Computed values

- ordered Mg0.5Zn0.5Cl2 [#65]: DFT (PBE) energy of formation -1.44 eV per atom
- In3AuNi2 [#65]: PET-OMat-S (machine-learned potential) energy of formation -0.18 eV per atom
- TaSb2VO10 [#38]: DFT (PBEsol) energy of formation -1.86 eV per atom
- Hf4C3N [#166]: SCAN (remark: doubtful: it includes the strain energy of another functional's geometry) energy of formation -1.38 eV per atom
- Ni2BaGeAs [#12], C2/m-ordered, unlike-pair fraction 56%: LAK (remark: doubtful: it includes the strain energy of another functional's geometry) energy of formation -0.48 eV per atom
- AgCuS [Cmcm]: DFT (LDA) (remark: doubtful: it relaxed to a cell whose proportions differ from the given one's by over 8%) energy of formation -0.09 eV per atom
- In2BP2As [#44]: MACE-MPA-0 (machine-learned potential) energy of formation -0.04 eV per atom
- In2Cu [#139]: SevenNet-0 (machine-learned potential) energy of formation 0.06 eV per atom
- PtCo4Fe5 [#123]: SevenNet-l3i5 (machine-learned potential) energy of formation -0.12 eV per atom
- Ca3Hf3Cd2C2 [P-4m2]: PET-MAD-S 1.6 (machine-learned potential) energy of formation -0.15 eV per atom
- boron arsenide, isolated sheet: PET-OMat-S (machine-learned potential) energy of formation 0.37 eV per atom
- InV3Dy3 [#11]: DFT (PBE) energy of formation 0.22 eV per atom
- ordered Sn0.75Ge0.25O [#8]: DFT (r2SCAN) (remark: doubtful: it includes the strain energy of another functional's geometry) energy of formation -1.18 eV per atom
- Mn2AsBr [#160]: rev-vdW-DF2 energy of formation -0.08 eV per atom
- AlYLa2O6 [#123]: LAK energy of formation -3.44 eV per atom
- Li2Sb2O3Te3 [#146]: DFT (PBEsol) energy of formation -0.96 eV per atom
- Co5B2Si [#140]: DFT (PBE) energy of formation -0.34 eV per atom
- AgWK2Br6 [#225]: PET-MAD-S 1.6 (machine-learned potential) energy of formation -0.98 eV per atom
- ScInN2 [P4/mmm]: DFT (PBE) energy of formation -0.72 eV per atom
- Cr4Na3O8 [#59]: PBE+U energy of formation -2.21 eV per atom
- HgAgAsTe3 [#9]: DFT (r2SCAN) energy of formation -0.08 eV per atom
- hemimorphite (H2Zn2SiO5): revTPSS (remark: doubtful: it includes the strain energy of another functional's geometry) energy of formation -1.65 eV per atom [expt.: formation enthalpy = -3865 kJ/mol for Zn4Si2H4O10, or -2.003 eV/atom (298.15 K, melt solution calorimetry)]
- PtTiSi2 [#31]: PET-OMAD-S (machine-learned potential) energy of formation -0.67 eV per atom
- Nb2O5 [Pmm2]: DFT (PBEsol) energy of formation -2.72 eV per atom [expt.: Nb2O5 (monoclinic): formation enthalpy = -1897 kJ/mol (298 K)]